DFT results

- C1 Cl1 N1 in No. 107: HSE06+D3 cell volume per atom 24.7 Å3/atom [measured: C1 Cl1 N1 (Pmmn): volume 21.63 Å³/atom (diffraction)]
- Cu1 Ni3 O1 in No. 221: r²SCAN cell volume per atom 10.5 Å3/atom
- Zn7Cu in Fmmm, -4.5% biaxial strain in the (010) plane: HSE (remark: doubtful: the k-mesh, or the interpolation on it, may be too coarse) density of states within about 0.2 eV of the Fermi energy 0.276 states/eV per atom
- Ce1 Pt1 in No. 221: rSCAN density of states within about 0.2 eV of the Fermi energy 2.593 states/eV per atom, mean Fermi velocity ⟨vF⟩ 1.959 10⁵ m/s, DOS spin polarization near EF 69.30 %, largest atomic spin magnetic moment 0.740 μB
- Co6GaAl5 in Cmmm, +1% biaxial strain in the (001) plane: HISS calculated band gap Eg 0.00 eV
- F2 Hg1 Mn1 in No. 12: PBEsol+U net magnetization 0.00 μ_B/atom
- Cu3 Si1 Te4 in No. 121: GGA-PBEsol a-axis lattice constant 5.839 Å, length of lattice vector c 11.76 Å, crystallographic density Dx 6.037 g/cm³, average nearest-neighbor distance 2.527 Å
- Al2 Fe3 in No. 43, biaxially strained by -0.8% in the (010) plane: GGA-PBEsol a-axis lattice constant 8.488 Å, unit-cell parameter b 12.32 Å, length of lattice vector c 4.568 Å, crystallographic density Dx 6.158 g/cm³, average nearest-neighbor distance 2.435 Å, min. Al–1NN distance 2.459 Å
- Ag1 Ni4 Se8 in No. 216, +2.4% uniaxial deformation along [111]: r2SCAN+rVV10 cell volume per atom 20.0 Å3/atom
- G-phase MnAl12, +0.75% uniaxial deformation along [111]: MS-PBEl calculated band gap Eg 0.00 eV
- Pt2Mo-type VNi2 in No. 71: PBEsol+DMFT maximum long-time d-shell magnetic moment in the paramagnetic phase 0.216 μB, max. instantaneous d moment 1.898 μB, m*/m_band 1.401
- Ga1 La3 in No. 123: GGA-PBEsol ΔEf -0.27 eV atom⁻¹
- Ag5 F4 I1 in No. 87: HSE calculated band gap Eg 1.67 eV
- Ti2TaVN2 in P4mm: MS1 ΔEf -1.15 eV atom⁻¹
- Cu1 P2 U1 in No. 129: GGA-PBEsol cell volume per atom 15.9 Å3/atom
- PuSn in Fm-3m: PBEsol+SOC (remark: not the ground state) density of states within about 0.2 eV of the Fermi energy 3.876 states/eV per atom, largest atomic spin magnetic moment 4.553 μB, magnitude of the largest atomic orbital magnetic moment 3.192 μB